Simulation summary

HSE06+D3 predicts that ordered SiS0.5Se1.5 (space group Cm) has a lattice constant a of 11.89 Å, a lattice constant b of 5.766 Å and a lattice constant c of 5.773 Å.

hybrid DFT (HSE06) predicts that Si substituting for Ga in Au2Ga2Sn (space group P63/mmc) (1 in 12) has a density of states within about 0.4 eV of the Fermi level of 0.272 states/eV per atom.

B3LYP predicts that a substitutional tin impurity at the arsenic site (Sn_As) (site 1 of 2) in In7N2P3As2 (space group Cm) (25% Sn doping) (remark: doubtful) has a net spin moment of the cell of 0.498 μB and a largest spin moment on one atom of 0.066 μB.

PET-MAD-S 1.6 (machine-learned potential) gives the (110) Ti2MoCu surface (space group P4/mmm) (8.9 Å thick film) a surface energy of 2.4 J/m².

DFT (PBEsol) predicts that the (10-11) ilmenite-type CaSnO3 surface (13.6 Å thick film) has a calculated band gap of 2.1 eV. Experiment gives bulk CaSnO3 (R-3) a band gap of 4.4 eV (powder, optical absorption).

TM predicts that a substitutional silver impurity at the iridium site (Ag_Ir) (site 1 of 4) in ScTi2Ir9 (space group P4/mmm) (11.1% Ag doping) has a density of states within about 0.4 eV of the Fermi level of 0.776 states/eV per atom.

hybrid DFT (HSE06) predicts that a substitutional gallium impurity at the germanium site (Ga_Ge) (site 3 of 5) in SnGe5S3Te3 (space group P1) (substituted fraction x = 1/10) has a calculated widest gap near the Fermi level of 0.318 eV and a calculated gap between filled and empty levels of 0.000 eV.

DFT (r2SCAN) gives a substitutional gallium impurity at the germanium site (Ga_Ge) in GeO2 (space group Pnma) (substituted fraction x = 1/8) a substitution energy of 1.8 eV.

DFT (r2SCAN) predicts that a neutral Pt vacancy (7-fold site) in Ca3Pt7Al2 (space group C2/m) (36-atom cell, from the pure elements) has a formation energy of 2.4 eV.

DFT (PBEsol) gives a neutral palladium vacancy (V_Pd) in Mg3Pd4Al (space group I4/mmm) (vs. pure elements, 32 atoms/cell) a formation energy of 1.7 eV.

r2SCAN+D3(BJ) gives Bi substituting for Se in Hf2TiS4Se2 (space group P-3m1) (1 in 8) a lattice constant a of 3.586 Å, a lattice constant c of 18.05 Å, a mean distance from the doped site to its 3 nearest neighbours of 3.038 Å and a change in volume per atom of 0.943 %.

MACE-MPA-0 (machine-learned potential) gives Fe5Co (space group P-3m1) a formation energy of 0.0 eV per atom.

hybrid DFT (HSE06) predicts that the (001) Ti3Ni2Si4 surface (space group C2/m) (20.4 Å thick film) has a density of states within about 0.2 eV of the Fermi level of 0.337 states/eV per atom.

DD-r2SCANH predicts that a substitutional copper impurity at the tin site (Cu_Sn) in rutile SnO2 (substituted fraction x = 1/8) (remark: doubtful: the run may have ended in a false, metastable or unconverged electronic or spin state) has a calculated widest gap near the Fermi level of 1.976 eV, a calculated gap between filled and empty levels of 0.000 eV, a net spin moment of the cell of 0.000 μB and a largest spin moment on one atom of 0.006 μB. Measurements on SnO2 (P42/mnm) find a band gap of 3.6 eV (n-type).

DFT (LDA) gives V2WMo2 (space group R-3m) a density of states within about 0.2 eV of the Fermi level of 0.594 states/eV per atom.

DFT (r2SCAN) predicts that Mg2RhAu (space group Fm-3m) has a density of states within about 0.2 eV of the Fermi level of 0.467 states/eV per atom and a mean Fermi velocity of 6.178 10⁵ m/s.

vdW-DF2 predicts that the (100) NiCu surface (space group Pnma) (10.5 Å thick film) (remark: doubtful) has a spin polarisation near the Fermi level of -41.24 %.

DFT (PBEsol) predicts that a (001) film of ZrS2 (about 13 Å thick, with Se for the outermost S) has a mean distance to the nearest neighbour of 2.515 Å, a height between the outermost atoms of 10.94 Å and a distance from a replaced site to the nearest atom of the rest of the film of 2.575 Å.

DFT (PBEsol) predicts that the (100) surface of Hf4RhPd (space group Cmmm) (6.9 Å film) has a work function of 4.0 eV.

DFT (r2SCAN) gives Co4In3Sn4Pb (space group Amm2) a volume of 18 Å³ per atom.

r2SCAN+rVV10+SOC gives a substitutional lead impurity at the aluminum site (Pb_Al) (site 3 of 4) in ScHf3Al8 (space group P3m1) (substituted fraction x = 1/24) a density of states within about 0.4 eV of the Fermi level of 0.366 states/eV per atom.

HSEsol predicts that the (100) surface of CoCrAs2 (space group Pmn21) (6.9 Å film) has a work function of 4.9 eV.

hybrid DFT (HSE06) predicts that the (100) surface of PtNi2Ga (space group I-4m2) (5.6 Å film) has a density of states within about 0.2 eV of the Fermi level of 0.482 states/eV per atom.

hybrid DFT (HSE06) predicts that Fe2Co5PtNi4 (space group P-1) has a net magnetic moment of 1.7 μB per atom.